compound & space group & system & theory & remark & result & measured \\
\hline
Ta2O5 & Pbam & - & GGA-PBE & - & density 5.841 g/cm³; mean distance to the nearest neighbour 1.873 Å; lattice constant a 5.781 Å; lattice constant b 12.02 Å; lattice constant c 3.616 Å; shortest distance from Ta to another atom 1.827 Å & Ta2O5 (phase not stated): density 8.24 g/cm³ \\
Sb$_2$Se$_2$Te & - & nanosheet, biaxial strain ε$_∥$ = +1.5% & GGA-PBE & doubtful & electron affinity 4.56 eV & - \\
AuIn2 & Fm-3m & +0.5% biaxial strain in the (001) plane & DFT-LDA & - & density of states within about 0.2 eV of the Fermi level 0.345 states/eV per atom; mean Fermi velocity 11.31 10⁵ m/s & - \\
AsBrCaSr & Pmm2, no. 25 & with the lattice vectors of SrCaAsI & rev-vdW-DF2 & without LO-TO splitting & top optical phonon 214 cm-1 & - \\
FeRuS$_4$ & P2/m, no. 10 & (010) biaxial strain, ε = +1% & GW (G0W0@PBEsol) & - & calculated smallest direct gap 1.027 eV & - \\
4H-Ge & P63/mmc & +2.4% biaxial strain in the (0001) plane, other dimensions held & HSE & - & calculated band gap 0.00 eV & - \\
Cl$_4$Zr & P2/c, no. 13 & - & r2SCAN+D3(BJ) & - & calculated smallest direct gap 3.991 eV & - \\
BeCdNCl & P3m1 & at 5 GPa & GGA-PBE & - & calculated smallest direct gap 0.662 eV & - \\
AlB$_2$Fe$_2$ MAB phase & - & - & r²SCAN & - & density of states within about 0.2 eV of the Fermi level 0.148 states/eV per atom; spin polarisation near the Fermi level 59.74 %; largest spin moment on one atom 1.606 μB & ordered moment 1 μB (orthorhombic AlFe2B2 type, powder, for Fe, magnetometry) \\
TiVSiGe & Pmm2 & +3.6% biaxial strain in the (001) plane, other dimensions held & DFT-LDA & - & density of states within about 0.2 eV of the Fermi level 0.703 states/eV per atom & - \\
kesterite Cu2ZnSnSe4 & I-4 & +1% uniaxial strain along [110] & PET-OMAD-S (machine-learned potential) & - & volume 22.7 Å³/atom & unstrained Cu2ZnSnSe4 (I-42m): volume 22.93 Å³/atom (diffraction) \\
ordered WS$_{1.5}$Se$_{0.5}$ & Pmm2, no. 25 & [001] axis strained uniaxially by +2% & PBE+D3(BJ) & without LO-TO splitting & top optical phonon 426 cm-1 & - \\